DFT results

delafossite AgRhO<sub>2</sub> by PBE → lattice constant a 3.107 Å, lattice constant c 18.84 Å [experiment: a = 3.069, c = 18.591 Å (powder X-ray diffraction)]
InAlN<sub>2</sub> in P3m1, No. 156, neutral indium vacancy (V<sub>In</sub>) (site 3 of 3), periodic cell with 36 atoms by PBE+D3(BJ) (remark: doubtful: the moment doesn't fit the electron count, so bands are partly filled on this k-mesh) → net spin moment of the cell 2.612 μB, largest spin moment on one atom 0.465 μB